vacancy-ordered double perovskite Cs₂PdBr₆ was studied in r2SCAN+rVV10, where its volume equals 33 Å³ per atom. Rb₆HgTe₄ (space group P6₃mc, hexagonal) was studied in r2SCAN+rVV10, where its volume equals 43 Å³ per atom. LiSmP₄O₁₂ (space group C2/c, monoclinic) was studied in r²SCAN, where its volume equals 13 Å³ per atom. Experiment gives LiSmP4O12 (C2/c) a volume of 12.56 Å³/atom (298 K, diffraction). ZrNb₅Ga₂ (space group P4̄m2, tetragonal) was studied in r²SCAN, where its volume equals 18 Å³ per atom. Within r2SCAN+rVV10, BaGe₃ (space group P6₃/mmc, hexagonal) is found to have a volume of 26 Å³ per atom. Within r²SCAN, Ce3GeO8 (space group I-42m) is found to have a volume of 13 Å³ per atom. Within r2SCAN+rVV10, Zr₃N₂Te₂I₂ (space group C2/m, monoclinic) is found to have a volume of 26 Å³ per atom. Ag₃TiS₄ (space group P4̄3m, cubic) was studied in GGA-PBEsol, where its volume equals 26 Å³ per atom.